Simulation summary

When CdZnMg₄O₆ (No. 6) (under biaxial strain of +1% in the (001) plane) is calculated with GGA-PBE, the theoretical E_g is 2.45 eV.
We ran GW (G0W0 from PBE) on cubic STO and found that its theoretical E_g is 3.20 eV. Experimentally, SrTiO3 (Pm-3m) has a band gap of 3.2 eV (cubic perovskite).
When ZnCdSe₂ (No. 160) (under biaxial strain of +3% in the (0001) plane) is calculated with PET-OMAD-S+D3(BJ) (machine-learned potential), the E(ε) − E(0) is 13.36 meV/atom and the average in-plane stress (tensile positive) is 2.820 GPa.
We ran GGA-PBEsol on GeSn₄ (No. 166) ([010] axis strained uniaxially by +1.2%) and found that its length of lattice vector a is 4.503 Å, its lattice constant c is 55.20 Å, its mass per unit volume is 5.577 g/cm^3, its nearest-neighbor distance averaged over all atoms is 2.724 Å, its minimum first-shell distance around Sn is 2.653 Å and its first-shell Sn bond distance (max.) is 2.836 Å.
We ran GGA-PBE on TlInSSe (P4/mmm) and found that its length of lattice vector a is 4.167 Å, its lattice constant c is 5.837 Å, its mass per unit volume is 7.048 g/cm^3, its nearest-neighbor distance averaged over all atoms is 2.919 Å, its minimum first-shell distance around Tl is 2.919 Å and its first-shell Tl bond distance (max.) is 2.947 Å.
When TiBi₂SrO₆ (No. 155) is calculated with AM05, the hole conductivity effective mass (directional harmonic mean) is 0.566 m_e.
We ran DFT-LDA on SnIn₄Ni₅ (No. 8) (remark: doubtful: it includes the strain energy of another functional's geometry) and found that its heat of formation is -0.01 eV/atom.
When PbSnO₃ (No. 38) (under biaxial strain of -1.2% in the (001) plane) is calculated with DFT-LDA, the volume per atom is 13.1 Å³ per atom. In experiments on unstrained PbSnO3 (Fd-3m), the volume is 15.39 Å³/atom (diffraction).
We ran PBE+D3(BJ) on wurtzite cadmium selenide (No. 186) (under biaxial strain of +0.8% in the (112̄0) plane) and found that its volume per atom is 29.1 Å³ per atom. In the lab, unstrained CdSe (P63mc) shows a volume of 28.05 Å³/atom (diffraction).
We ran HSE06@PBE on Al₄GeSiS₁₀ (No. 31) and found that its theoretical E_g is 3.02 eV.
When silica (SiO₂) (No. 33) ([010] axis strained uniaxially by +3.6%) is calculated with Vashishta (force field), the E(ε) − E(0) is 2.010 meV/atom and the axial stress under uniaxial loading (tensile positive) is 1.290 GPa.
When PtHfS₄ (No. 10) (under biaxial strain of +2.4% in the (100) plane, other dimensions fixed) is calculated with HSE06@PBE, the theoretical minimum vertical band gap is 1.841 eV.
When Sc2V2CoCu (P4/mmm) is calculated with BLYP, the magnetization M is 0.11 μB/atom.
When TaNaS₃ (No. 12) (2 GPa) is calculated with GGA-PBEsol, the ΔH relative to R3m is -148.9 meV/atom.
When TaNb₃N₄ (No. 221) (with the lattice vectors of Nb₃VN₄) is calculated with GGA-PBEsol, the theoretical E_g is 0.00 eV.
When L11 PtCu (R-3m) is calculated with revPBE, the density of states within about 0.2 eV of the Fermi energy is 0.431 states/eV per atom and the mean Fermi velocity ⟨v_F⟩ is 7.340 10⁵ m/s.
When BiSbSe₃ (No. 160) is calculated with PBE+D3, the incompressibility is 31 GPa.
We ran GGA-PBEsol on HgCu₂Zr (No. 225) and found that its density of states within about 0.2 eV of the Fermi energy is 0.323 states/eV per atom and its mean Fermi velocity ⟨v_F⟩ is 5.862 10⁵ m/s.
When Al₄AuPd (No. 166) is calculated with MACE-MPA-0 (machine-learned potential), the volume per atom is 18.0 Å³ per atom.
We ran PET-OMat-S (machine-learned potential) on a two-dimensional (2D) nanosheet of SnVSe₄ (+2% uniaxial strain along the shortest lattice vector) and found that its E(ε) − E(0) is 2.001 meV/atom and its uniaxial stress (tension positive) is 0.789 N/m.
When PtNi₃ (No. 187) (with the lattice vectors of Ni₃Fe) is calculated with GGA-PBEsol, the density of states within about 0.2 eV of the Fermi energy is 1.823 states/eV per atom, the mean Fermi velocity ⟨v_F⟩ is 2.258 10⁵ m/s, the near-E_F spin polarization is -79.65 % and the maximum local spin moment is 0.732 μ_B.
When niobium (Nb) is calculated with GGA-PBEsol, the volume per atom is 17.4 Å³ per atom. When it is measured, the volume is 17.98 Å³/atom (diffraction).
When H4MnO2BrCl (Cm) (+1.5% uniaxial strain along [010]) is calculated with LDA+U, the magnetization M is 0.56 μB/atom.
When RbHgBr3 (Pm-3m) is calculated with GGA-PBE, the heat of formation is -1.06 eV/atom.
When germanium-II is calculated with GGA-PBE, the mass per unit volume is 6.266 g/cm^3, the nearest-neighbor distance averaged over all atoms is 2.692 Å, the length of lattice vector a is 5.191 Å, the lattice constant c is 2.857 Å and the mean Ge-site bond distance (CN = 6) is 2.747 Å. Experiment gives Ge (diamond, Fd-3m) a density of 5.32 g/cm³ (298 K).
We ran MACE-MPA-0 (machine-learned potential) on Zn₃MgS₃Te (No. 156) (+3% strain along [112̄0], no Poisson relaxation) and found that its lowest zone-center optical phonon frequency (negative if imaginary) is 40.66 cm^-1.
We ran revPBE+D3(BJ) on hcp thallium and found that its elastic stiffness coefficient c13 is 24.96 GPa, its elastic stiffness coefficient c33 is 59.95 GPa, its elastic stiffness coefficient c44 is 10.57 GPa and its Hill-averaged Poisson ratio is 0.390. Experiment gives Tl (P63/mmc) a C13 of 29 GPa (single crystal, 300 K, ultrasonic pulse-echo), a C33 of 52.8 GPa (hexagonal, single crystal, 298 K, adiabatic), a C44 of 7.26 GPa (single crystal, 300 K, ultrasonic pulse-echo) and a Poisson's ratio of 0.45 (polycrystal, 295 K).
When LAO (LaAlO₃) (No. 74) is calculated with SCAN, the theoretical E_g is 4.35 eV. In experiments on LaAlO3 (perovskite), the band gap is 5.6 eV (d-state bandgap).
When MgZnAl4O8 (F-43m) (+3.6% biaxial strain in the (001) plane, other dimensions held) is calculated with GGA-PBE, the E(ε) − E(0) is 29.03 meV/atom and the average in-plane stress (tensile positive) is 12.58 GPa.
We ran DFT-LDA on SiGe (No. 44) and found that its heat of formation is 0.02 eV/atom.
We ran PET-OMAD-S (machine-learned potential) on Nb₄TaC₅ (No. 166) (under biaxial strain of +3% in the (0001) plane) and found that its volume per atom is 11.3 Å³ per atom.
We ran GGA-PBE on lead hafnate (PbHfO₃) (No. 140) and found that its heat of formation is -2.58 eV/atom.